Simulation summary

PBE run on Co2IrTa in P4/mmm, No. 123, +3.38% shear strain between [110] and [001] (remark: without LO-TO splitting) finished: highest zone-center phonon = 247 cm-1
LDA run on SnCa3I8 in P3m1, No. 156 finished: volume = 37.4 Å³/atom
LDA run on Ni2PbO3 in Cmmm, No. 65, at 2 GPa (remark: doubtful) finished: volume = 12.5 Å³/atom
rev-vdW-DF2 run on Mo2WNbS8 in P3m1, No. 156, +1.5% uniaxial strain along [1-100] (remark: doubtful) finished: density of states within about 0.4 eV of the Fermi level = 0.186 states/eV per atom
WC run on Cu3InO2 in R-3m, No. 166 finished: formation energy = -0.40 eV/atom
MEAM (force field) run on rock salt NbC, +2.4% biaxial strain in the (001) plane, other dimensions held finished: lowest optical phonon at the zone centre (negative if imaginary) = 503.8 cm⁻¹
PBEsol run on NbYCd2O6 in Cc, No. 9 (remark: doubtful: it includes the strain energy of another functional's geometry) finished: formation energy = -2.23 eV/atom
GFN1-xTB (tight binding) run on SnSi3C2Ge2 in Pm, -1.6% biaxial strain in the (010) plane finished: energy relative to the unstrained cell = 6.388 meV/atom, mean in-plane stress, positive in tension = -3.828 GPa
HSE06@PBE run on SnZrPb2O6 in P4mm, No. 99 finished: calculated band gap = 3.54 eV
r²SCAN run on Nb2SrPbO6 in P4/mmm, No. 123 finished: volume = 13.3 Å³/atom
LDA run on MnPBr in Pca21, spins ferromagnetic finished: density of states within about 0.4 eV of the Fermi level = 0.671 states/eV per atom, spin polarisation near the Fermi level = -13.99 %, largest spin moment on one atom = 3.311 μB
LDA run on TaVAs2Br2, 2D sheet, +1% biaxial strain in its plane finished: magnetic moment = 0.00 μB/atom
PBE run on Mg2SSe in Pmn21 (remark: without LO-TO splitting) finished: highest zone-center phonon = 333 cm-1
LDA run on Ni2PtFe in Pmmm, No. 47, +2.4% biaxial strain in the (001) plane, other dimensions held finished: magnetic moment = 1.06 μB/atom
PET-OMAD-S (machine-learned potential) run on Nb3HfN4 in P-6m2, No. 187, -2.25% biaxial strain in the (10-10) plane finished: volume = 10.4 Å³/atom
r²SCAN run on AgPt2IrMo4 in Pmm2, No. 25, -0.75% biaxial strain in the (001) plane finished: volume = 15.1 Å³/atom
PBE run on HfSiO4 in F-43m, No. 216, on the lattice of GeSiO4 (remark: doubtful) finished: calculated smallest direct gap = 4.942 eV
MACE-MPA-0 (machine-learned potential) run on Pd3Co3Fe2 in Fmmm, No. 69 (remark: without LO-TO splitting) finished: highest zone-center phonon = 250 cm-1
GW (G₀W₀@PBE) run on BZrN2Cl in I-4m2 finished: calculated band gap = 3.85 eV
PBE run on BiLaBa in I4/mmm, No. 139 finished: formation energy = -0.78 eV/atom
PET-OMat-S (machine-learned potential) run on CdAu4La2Ge in R-3m, No. 166 finished: volume = 23.5 Å³/atom
PBE0@PBE run on Cd2SSe in R3m finished: calculated band gap = 2.22 eV
PBE run on alpha-quartz GeO2 finished: volume = 14.3 Å³/atom [experiment: volume = 13.54 Å³/atom (298 K, diffraction)]
LDA run on InAg in P4/mmm, No. 123, +1.2% biaxial strain in the (001) plane finished: volume = 19.3 Å³/atom